We ran r2SCAN on monoclinic Cs₅H₃F₂ in C2/m ((001) plane strained biaxially by -2.4%) and found that its lowest zone-center optical phonon frequency (negative if imaginary) is 36.97 cm⁻¹, its mean high-frequency relative permittivity is 2.687 and its long-wavelength index of refraction (isotropic average) is 1.639. When triclinic ordered Pt₅Sn₀.₅Ge₀.₅ in P-1 is calculated with PET-OMAD-S (machine-learned potential), the bulk modulus B is 231 GPa. We ran r2SCAN on monoclinic Au₃AgLi₄Te₄ in C2/m (remark: doubtful: it relaxed to a cell whose proportions differ from the given one's by over 8%) and found that its ΔEf is -0.6 eV atom⁻¹. We ran LDA on monoclinic ordered Mg₀.₂₅Hg₀.₂₅Zn₀.₅Te in Cm and found that its hole conductivity effective mass (directional harmonic mean) is 0.196 m₀. We ran r2SCAN on trigonal Ca₃N₂ in P-3m1 ((10-10) plane strained biaxially by +1.2%) and found that its mean atomic volume is 17 Å3/atom. We ran PBEsol on rhombohedral Al₄Ni in R-3m (remark: without LO-TO splitting) and found that its highest optical phonon frequency at Γ is 333 cm⁻¹. When monoclinic In₂GaBP₄ in Pm is calculated with rev-vdW-DF2 (remark: doubtful: it includes the strain energy of another functional's geometry), the ΔEf is -0.1 eV atom⁻¹. We ran r2SCAN on CrMn2Ni in Fm-3m (+1.2% biaxial strain in the (001) plane) and found that its density of states N(E) averaged over approximately EF ± 0.2 eV is 0.428 states/eV per atom, its Fermi-surface average of vF is 2.127 10⁵ m/s, its degree of spin polarisation around EF is 79.32 %, its largest local magnetic moment (spin contribution) is 3.902 μ_B, its strain energy is 1.564 meV per atom and its direction-averaged in-plane stress σip (positive for tension) is -1.559 GPa. We ran HSE06 on rhombohedral Al₂In₃N₄As in R3m ((10-10) plane strained biaxially by -3%) and found that its computed band-gap energy is 0.0 eV. When In2AlNSb2 in P3m1 is calculated with PET-OMat-S (machine-learned potential), the mean atomic volume is 27 Å3/atom. We ran PBEsol on tetragonal PtCaN in P4₂/mmc and found that its bulk modulus B is 118 GPa. When monoclinic HfTe₂S in P2₁/m is calculated with rVV10, the mean atomic volume is 26 Å3/atom. We ran r2SCAN on monoclinic ordered LaHf₀.₅Zr₀.₅NO₂ in C2 and found that its mean high-frequency relative permittivity is 5.907 and its long-wavelength index of refraction (isotropic average) is 2.430. When rhombohedral Zn₃Ni₃Ge in R-3m is calculated with HSE06, the computed band-gap energy is 0.0 eV. We ran HSE06 on hexagonal Zn₃LaAl₂ in P6/mmm and found that its computed band-gap energy is 0.0 eV. When tetragonal Ni₄Mn₃Co in P4/mmm is calculated with BLYP (remark: not the ground state), the density of states N(E) averaged over approximately EF ± 0.2 eV is 1.320 states/eV per atom, the degree of spin polarisation around EF is 11.82 % and the largest local magnetic moment (spin contribution) is 1.701 μ_B. We ran sX-LDA on rhombohedral SiP in R-3m ((0001) plane strained biaxially by +2%) and found that its computed direct band gap is 1.739 eV. In the lab, unstrained SiP (Cmc21) shows a band gap of 1.71 eV. When trigonal GaInTe in P3m1 ([0001] axis strained by +2%, remaining dimensions unchanged) is calculated with LDA, the density of states N(E) averaged over approximately EF ± 0.2 eV is 0.323 states/eV per atom, the Fermi-surface average of vF is 8.058 10⁵ m/s, the strain energy is 2.045 meV per atom and the uniaxial stress (+ tensile, − compressive) is 1.223 GPa. We ran r2SCAN on monoclinic ordered PbZr₀.₅Ti₀.₅O₃ in Cm (remark: doubtful) and found that its electron effective mass is 1.01 m₀. We ran optB88-vdW on LuScV2O8 in I-4 (remark: doubtful) and found that its electron effective mass is 2.16 m₀. When monoclinic Al₂MgSeS₃ in Cm is calculated with PBEsol, the electron effective mass is 0.35 m₀. We ran r2SCAN on tetragonal ThHfCl₈ in I-4m2 and found that its a-axis lattice constant is 8.234 Å, its c-axis lattice parameter is 7.450 Å, its mass density is 4.564 g/cc, its mean nearest-neighbor separation is 2.597 Å, its d_min(Hf–first shell) is 2.505 Å and its maximum first-shell Hf–neighbour separation r_max is 2.772 Å. When Janus SnSSe in P3m1 (+3% uniaxial strain along [11-20]) is calculated with PBEsol+D3(BJ), the computed band-gap energy is 0.6 eV. In experiments on SnSSe (alloy, P-3m1), the band gap is 1.59 eV (nanostructure, diffuse reflectance). We ran LDA on monoclinic In₂CdTe₂Se₂ in C2 and found that its lowest zone-center optical phonon frequency (negative if imaginary) is 49.19 cm⁻¹.